r²SCAN+SOC run on RuAsP (space group Pmn21) finished: valence spin splitting = 50 meV, conduction spin splitting = 37 meV
r2SCAN run on SrPdAuAl2 (space group P4/nmm) finished: width of hyperbolic range = 0.00 eV, mean interband ε2 from 800 to 2500 nm = 44
r2SCAN run on Sc8Fe2Rh (space group C2/m) finished: volume = 20.5 Å³/atom
r²SCAN+rVV10 run on NiCr2Te2 (space group Ibam) finished: largest spin moment within a sphere = 3.32 μB, best other order less best altermagnet = -250 meV per magnetic atom
r²SCAN+rVV10 run on Bi(HSeO3)(SeO3) (space group Cmc21) finished: shear modulus = 7.5 GPa, Young's modulus = 19.0 GPa, Poisson ratio = 0.27, density = 4.69 g/cm³, hydrostatic bulk modulus = 11.6 GPa, universal anisotropy index = 14
r2SCAN run on La2Co4Ge3As (space group P4mm) finished: volume = 17.2 Å³/atom
r²SCAN shifted to the HSE06 gap run on K2NaAgF4 (space group P2/m) finished: refractive index at long wavelengths = 1.48, electronic permittivity = 2.19, refractive index at 589 nm = 1.49, birefringence at long wavelengths = 0.005, birefringence at 589 nm = 0.004, Abbe number = 68
r²SCAN+U run on KCuFe(PO4)2 (space group P21/c) finished: largest spin moment within a sphere = 4.04 μB, best other order less best altermagnet = -5.1 meV per magnetic atom
r2SCAN run on Ca5CuO6 (space group C2/m) finished: distance to the next valence band of its spin = 0.43 eV
r2SCAN run on CuInTiSe3 (space group Cmcm) finished: electrons per atom (filled shells, Cu 3d) = 9.6, band centre from the Fermi level (filled shells, Cu 3d) = -3.03 eV, electrons per atom (filled shells, In 5s) = 1.8, band centre from the Fermi level (filled shells, In 5s) = -3.74 eV, electrons per atom (filled shells, In 5p) = 1.1, electrons per atom (filled shells, Ti 3d) = 2.7
r2SCAN run on NiIr2Sn4 (space group R-3m) finished: mean Bader charge (Ni) = -0.24 e, mean Bader charge (Ir) = -1.22 e, mean Bader charge (Sn) = 0.67 e
r²SCAN+rVV10 run on Rb2TeS2 (space group Cmc21) finished: distance to the next valence band = 0.24 eV
r²SCAN+rVV10 run on ZnGa3Sb4 (space group I-42m), 121Sb Mössbauer spectrum finished: isomer shift against InSb (Sb) = 0.37 mm/s, quadrupole coupling (Sb) = 3.85 mm/s, field gradient Vzz (Sb) = -8.78 ×10²¹ V/m², field gradient's asymmetry (Sb) = 0.05
r²SCAN+rVV10 run on Cs2Pr2NpSe6 (space group C2/m) finished: energy of formation = -1.91 eV/atom
r²SCAN shifted to the HSE06 gap run on Gd3NbO7 (space group Pnma) finished: refractive index at 589 nm (along a) = 2.10, refractive index at 589 nm (along b) = 2.17, refractive index at 589 nm (along c) = 2.13
HSE06 run on FeF2 (space group Pbca) finished: calculated band gap = 3.71 eV
HSE06 run on CeZr2N4 (space group R-3m) finished: calculated band gap = 2.19 eV
r2SCAN run on Ni25Ge9 (space group P-3) finished: states at the Fermi level per eV per atom of its element (Ni 3d) = 0.68, states at the Fermi level per eV per atom of its element (Ge 4s) = 0.041, states at the Fermi level per eV per atom of its element (Ge 4p) = 0.29
r²SCAN+rVV10 run on Tl2MgHgCl6 (space group P21/c) finished: mean Bader basin volume (Tl) = 30.2 Å³, mean Bader basin volume (Mg) = 5.5 Å³, mean Bader basin volume (Hg) = 19.0 Å³, mean Bader basin volume (Cl) = 28.7 Å³
r²SCAN+rVV10 shifted to the HSE06 gap run on Bi2Se3 (space group C2/m) finished: refractive index at long wavelengths = 3.78, electronic permittivity = 14.3, refractive index at 589 nm = 5.00, birefringence at long wavelengths = 0.243, birefringence at 589 nm = 0.841, onset of direct absorption at 1 per μm = 1.49 eV; vs experiment: Bi2Se3 (R-3m): electronic permittivity 29 (single crystal, in the basal plane, infrared optics)
r²SCAN+U run on Sr4CmTi5O15 (space group C2/m) finished: states at Fermi level with spin-orbit coupling = 0.15 per eV per atom
r2SCAN run on DyPt3B (space group P4mm) finished: resistivity times mean free path along worst axis = 27.0 ×10⁻¹⁶ Ω m²
r2SCAN run on K3CeSc2S6 (space group C2/m) finished: electron mass (along b) = 0.86 m_e, electron mass (at 7° from the normal to the bc plane) = 0.91 m_e, electron mass (at 7° from c) = 1.1 m_e
r²SCAN+rVV10 run on C6H16Cu2N2O12 (space group P-1) finished: quadrupole coupling size (Cu) = 69.7 MHz, highest NQR line (Cu) = 35.1 MHz
r²SCAN+SOC run on Cs4HfS4 (space group I-42m) finished: r2SCAN gap with the coupling = 3.40 eV
r2SCAN run on Lu3BiO3 (space group C2/m) finished: mean Bader basin volume (Lu) = 13.6 Å³, mean Bader basin volume (Bi) = 38.8 Å³, mean Bader basin volume (O) = 14.6 Å³
r2SCAN run on Mg3Pd2AuIn3 (space group P-62m) finished: bulk modulus = 86 GPa
r2SCAN run on BiCu2AlS4 (space group I-42m) finished: energy above hull = 71 meV/atom, cohesive energy = 3.78 eV/atom, density = 4.85 g/cm³, formation energy with spin-orbit coupling = -0.563 eV/atom
r2SCAN run on Sc3Rh2Ga9 (space group Immm) finished: nearest neighbours (Ga–Ga) = 2.47 Å, nearest neighbours (Rh–Ga) = 2.57 Å, nearest neighbours (Sc–Rh) = 2.91 Å, nearest neighbours (Sc–Ga) = 2.96 Å
r2SCAN run on Tm5Pd2In4 (space group Pbam) finished: states at the Fermi level = 0.53 per eV per atom
r2SCAN run on SrCdOSe (space group P63mc) finished: nearest neighbours (Cd–O) = 2.12 Å, nearest neighbours (Sr–O) = 2.48 Å, nearest neighbours (Cd–Se) = 2.65 Å
r²SCAN+rVV10 run on C12H14O4S (space group P21) finished: calculated band gap = 3.83 eV